PBEsol gives NaAgLu₂O₄ in I4̄m2 a hole mass (harmonic mean over directions) of 1.380 m_e.
PBEsol gives ordered In₀.₅Ga₀.₂₅Al₀.₂₅Sb in Pm (ε_biax = -0.8% in the (100) plane) a volume of 31.4 Å³ per atom.
PBE gives RuCo₅ in P2/m (uniaxial strain ∥ [010]: -1%) a volume of 11.4 Å³ per atom.
PET-OMat-S (machine-learned potential) gives ordered W₀.₅Mo₀.₅N in P3̄m1 ([0001]–[11̄00] shear strain: +1.5%) an energy relative to the unstrained cell of 2.111 meV/atom and a shear stress of 4.317 GPa.
PET-OMat-S (machine-learned potential) gives Hf₂Ge₂PI in P4mm an elastic constant C44 of 54.47 GPa.
PBE predicts that InGaO₃ in I4/mcm has a lattice constant a of 5.545 Å, a lattice constant c of 7.335 Å, a density of 6.850 g/cm³, a mean distance to the nearest neighbour of 2.010 Å, a shortest distance from O to its first shell of neighbours of 1.834 Å and a longest distance from O to its first shell of neighbours of 2.245 Å.
HSE06@PBE predicts that aluminum nitride in P6₃/mmc (starting from the NiAs-type structure) has a computed smallest direct gap of 6.252 eV. As measured, AlN (F-43m) has a smallest direct gap of 5.93 eV (film, spectroscopic ellipsometry).
PBEsol predicts that MnZn₄ in Im3̄m (remark: not the ground state) has a density of 5.889 g/cm³, a mean distance to the nearest neighbour of 2.438 Å, a lattice constant a of 5.630 Å and a mean distance from the Zn site to its 2 nearest neighbours of 2.438 Å.
r2SCAN gives ordered Sc₀.₆Ga₀.₂Al₀.₂N in I4mm (ε_biax = -1.5% in the (001) plane) a computed band gap of 0.71 eV.
WC gives LaYAl₂O₆ in I4̄2m (under 16 GPa) a volume of 9.8 Å³ per atom.
SevenNet-0 (machine-learned potential) gives Nb3VO8 in P2/m (remark: without LO-TO splitting) a highest zone-center phonon of 659 cm⁻¹.
r2SCAN predicts that fluorite-type cobalt disilicide in Fm3̄m has a density of states within about 0.2 eV of the Fermi level of 0.324 states/eV per atom and a mean Fermi velocity of 7.839 10⁵ m/s.
PBEsol predicts that a two-dimensional structure of zinc aluminum selenide has a mean distance to the nearest neighbour of 2.408 Å, a height between the outermost atoms of 9.592 Å, a lattice constant a of 3.814 Å and a mean distance from the Se site to its first shell of neighbours of 2.449 Å.
r2SCAN predicts that Ba₂TiTaO₆ in P4/mmm has a volume of 13.3 Å³ per atom.
r2SCAN gives PdCuAuSn in Pmm2 (ε_biax = -1.2% in the (100) plane) a lattice constant a of 4.573 Å, a lattice constant b of 5.918 Å, a lattice constant c of 4.794 Å, a density of 12.43 g/cm³, a mean distance to the nearest neighbour of 2.735 Å and a shortest distance from Pd to its first shell of neighbours of 2.726 Å.
PBEsol predicts that RbH₈AlN₄ in P4/n has an electron effective mass of 0.41 electron masses.
r2SCAN predicts that ordered Sn₀.₁₂₅Si₀.₃₇₅Ge₀.₅ in P3m1 (remark: doubtful: it includes the strain energy of another functional's geometry) has a formation energy of 0.09 eV per atom.
AM05 gives Sr₂Ni₅Cd₅ in P6̄m2 a computed band gap of 0.00 eV.
PBEsol predicts that HfZr2NbO8 in R-3m (at 2.5 GPa) has a lattice constant a of 3.544 Å, a lattice constant c of 34.69 Å, a density of 7.679 g/cm³, a mean distance to the nearest neighbour of 2.156 Å, a shortest distance from Hf to its first shell of neighbours of 2.167 Å and a longest distance from Hf to its first shell of neighbours of 2.169 Å.
SevenNet-l3i5 (machine-learned potential) predicts that Eu3Ga in Fm-3m has a shear modulus (Hill average) of 3.09 GPa, a Young's modulus (Hill average) of 8.89 GPa, an elastic constant C11 of 24.45 GPa, an elastic constant C12 of 24.10 GPa, an elastic constant C44 of 9.48 GPa and a Poisson's ratio (Hill average) of 0.439.
r2SCAN gives ordered Sn₀.₅Si₀.₅O₂ in Pc (ε_biax = -2% in the (001) plane) an electron effective mass of 0.59 electron masses.
SevenNet-0 (machine-learned potential) predicts that ordered Hf₀.₄Zr₀.₆O₂ in C2/m has a shear modulus (Hill average) of 98.10 GPa, a Young's modulus (Hill average) of 258.0 GPa, a Poisson's ratio (Hill average) of 0.315, a longitudinal speed of sound in a polycrystal of 6.808 km/s, a transverse speed of sound in a polycrystal of 3.540 km/s and an elastic Debye temperature of 527.4 K.
PBEsol gives ZrPtAl₂ in Pmma a density of 8.604 g/cm³, a mean distance to the nearest neighbour of 2.789 Å, a lattice constant a of 5.700 Å, a lattice constant b of 4.025 Å, a lattice constant c of 5.724 Å and a mean distance from the Zr site to its 12 nearest neighbours of 2.856 Å.
r2SCAN+D4 predicts that AgTlSe2 in I-4m2 has a volume of 24.7 Å³ per atom. In experiments on AgTlSe2 (P-31m), the volume is 28.01 Å³/atom (diffraction).